Computed values

formula, symmetry, system, experimental value, method, remark, result
ordered Cd0.6Hg0.4S0.6Se0.4, "R3m, rhombohedral", "(11-20) surface, 6.4 Å film", -, PBE+D3(BJ), doubtful: it includes the strain energy of another functional's geometry, surface formation energy 0.5 J/m^2
PTO (PbTiO3), "Amm2, orthorhombic", -, "PbTiO3 (P4mm): volume = 12.66 Å³/atom (90 K, diffraction)", SevenNet-l3i5 (machine-learned potential), -, V/N 13 A^3/atom
Sn2Si2CGe3, "Pm, monoclinic", -, -, DFT-PBEsol, -, bulk modulus B 79 GPa
VCoSi, "F-43m, cubic", -, -, DFT (r2SCAN), -, lattice parameter along the a axis 5.381 Å; mass per unit volume 5.880 g/cc; mean distance to the closest neighbouring atom 2.330 Å; minimum nearest-neighbour distance 2.330 Å
beta-brass (CuZn), "Pm-3m, cubic", "(110) surface, 6.3 Å film", -, DFT-PBE, -, mean distance to the closest neighbouring atom 2.550 Å; separation of the film's two opposite outermost atomic planes 4.368 Å; minimum nearest-neighbour distance 2.527 Å
TiCoCuAl, "P4mm, tetragonal", "(110) surface, 4.0 Å film", -, DFT-PBEsol, -, mean distance to the closest neighbouring atom 2.402 Å; separation of the film's two opposite outermost atomic planes 2.333 Å; minimum nearest-neighbour distance 2.309 Å
ordered AlAs0.5P0.5, "P3m1, trigonal", "Al_P (q = 0) (site 1 of 2), 32-atom cell, from the pure elements", -, PET-OMat-S (machine-learned potential), -, defect formation energy 3.8 eV
ordered Si0.5Ge0.375Sn0.125, "P3m1, trigonal", -, -, GFN1-xTB (tight binding), -, N(E) within ~0.4 eV of E_F 0.145 states/eV per atom
AlB2P3, "P3m1, trigonal", "(11-20) surface, 3.4 Å film", -, HSEsol, -, calculated lowest direct bandgap 2.269 eV
CSi3, P3m1, "B substituting for Si (next to 1 C), 1 in 27", -, TPSS, -, N(E) within ~0.4 eV of E_F 0.169 states/eV per atom
ordered Ga0.5Al0.5As0.5Sb0.5, "Pmm2, orthorhombic", "Ge_Ga, 1 in 8", -, PBE+D3, doubtful: it includes the strain energy of another functional's geometry, substitutional energy 0.9 eV
NaLiNb2Br12, Pc, "sheet, 1 layer", -, DFT-PBE, -, valence band maximum below the vacuum level 6.7 eV